Calculated properties

Hg3STe2 [Cc, monoclinic] / r²SCAN+D3(BJ)-ATM / formation enthalpy: -0.19 eV/atom
FrPtH2 [Cmcm, orthorhombic] / SCAN / density of states N(E) averaged over approximately E_F ± 0.4 eV: 0.129 states/eV per atom
Mg3Rh2Cu [Cmmm, orthorhombic] / HSE06 / Θ_D (elastic): 405.2 K
SrAl2B2O7 [R32, rhombohedral] / MACE-MPA-0 (machine-learned potential) / atomic volume: 14.3 Å3/atom; vs experiment: volume 13.84 Å³/atom (diffraction)
In2Al3P4Sb [R3m, rhombohedral], (11-20) in-plane biaxial strain of +2% / PET-OMat-S (machine-learned potential) / frequency of the lowest Γ-point optical mode (negative values denote imaginary frequencies): 41.06 cm^-1
magnesium metavanadate [C2/m, monoclinic] / r²SCAN (remark: doubtful: this method may have relaxed the cell to another structure than the given one) / lattice constant a: 9.749 angstrom / length of lattice vector b: 3.447 angstrom / lattice constant c: 7.014 angstrom / crystallographic density D_x: 3.163 g/cm^3 / mean nearest-neighbor separation: 1.732 angstrom / lattice parameter β (conventional cell): 98.13 deg; vs experiment: a = 9.279, b = 3.502, c = 6.731 Å (powder, X-ray diffraction, on the paper's own axes)
ScGeNO2 [Imma, orthorhombic] / PBEsol / m_h* (harmonic average over directions): 0.677 mₑ
RhNiZn2 [P4/mmm, tetragonal] / PBEsol / Θ_D (elastic): 407.6 K
iron monophosphide [I4_1md, tetragonal] / r²SCAN / total magnetic moment per atom: 0.73 μB per atom
BiSb3S4O4 [Amm2] / MACE-MPA-0 (machine-learned potential) / atomic volume: 17.9 Å3/atom
Sc2SbTe [R3m] / rSCAN / formation enthalpy: -1.18 eV/atom
GeAs [I4mm] / LDA / atomic volume: 19.5 Å3/atom
MnAu3S4 [I-42m, tetragonal] / HSE06 / calculated bandgap energy: 0.00 eV
PdAg2 [P-3m1] / HSE06 / density of states N(E) averaged over approximately E_F ± 0.2 eV: 0.265 states/eV per atom
rhombohedral barium titanate, (11-20) in-plane biaxial strain of -1.6% / HISS / calculated bandgap energy: 4.41 eV; vs experiment: unstrained BaTiO3 (P4mm): band gap 3.1 eV (powder, diffuse reflectance)
Pd3Se2 [R32] / MACE-MPA-0 (machine-learned potential) / frequency of the lowest Γ-point optical mode (negative values denote imaginary frequencies): 83.70 cm^-1
Mg3CdHg2S6 [C2/m, monoclinic] / PBEsol+D3(BJ) (remark: doubtful) / m_e*: 0.26 mₑ
SrCaBi4O8 [Cm, monoclinic], (100) in-plane biaxial strain of -1.2% / HSE06+D3(BJ) / calculated minimum direct band gap: 3.928 eV
Bi3AsS2Se4 [Cm, monoclinic] / rVV10 / compression modulus: 36 GPa
Sn9C [R3m, rhombohedral] / HSE06 / density of states N(E) averaged over approximately E_F ± 0.2 eV: 0.140 states/eV per atom
CaRuGa2 [P4/mmm] / PET-OMAD-S (machine-learned potential) / formation enthalpy: -0.38 eV/atom
Ti4Ni4In2BiSb [I-4, tetragonal] / TASK / calculated minimum direct band gap: 0.572 eV
Mg2Cd2HgS5 [Imm2, orthorhombic] / PBEsol / formation enthalpy: -0.86 eV/atom
NaScCdF6 [P3, trigonal] / BLYP / atomic volume: 12.0 Å3/atom
Sr2ZnCuAs2 [P-6m2, hexagonal] / TM / calculated bandgap energy: 0.00 eV
Al2B3N4P [Imm2, orthorhombic] / PET-OMAD-S (machine-learned potential) / atomic volume: 8.7 Å3/atom
KAgTiF6 [P312, trigonal] / LDA / calculated minimum direct band gap: 2.341 eV
Cu4SnTe4 [I-42m, tetragonal] / r²SCAN / atomic volume: 24.8 Å3/atom
LuTaGe4 [Amm2, orthorhombic] / PBEsol (remark: doubtful: it relaxed to a cell whose proportions differ from the given one's by over 8%) / compression modulus: 111 GPa
Sn2O3 [P21/c], -1.5% biaxial strain in the (001) plane / r²SCAN (remark: without LO-TO splitting) / highest optical phonon frequency at Γ: 656 cm^-1
LaRuIrGa2 [I-4m2, tetragonal] / r²SCAN / density of states N(E) averaged over approximately E_F ± 0.2 eV: 0.356 states/eV per atom / direction-averaged Drude plasma frequency: 2.329 eV / intraband plasma frequency ω_p (E ∥ ab): 2.426 eV / Drude plasma energy ħω_p along the c axis: 2.121 eV / direction-averaged ρλ: 33.26 10⁻¹⁶ Ω m² / (ρλ)_ab: 33.52 10⁻¹⁶ Ω m²
FeCo2Sn4 [I4/mmm, tetragonal] / BEEF-vdW / formation enthalpy: 0.21 eV/atom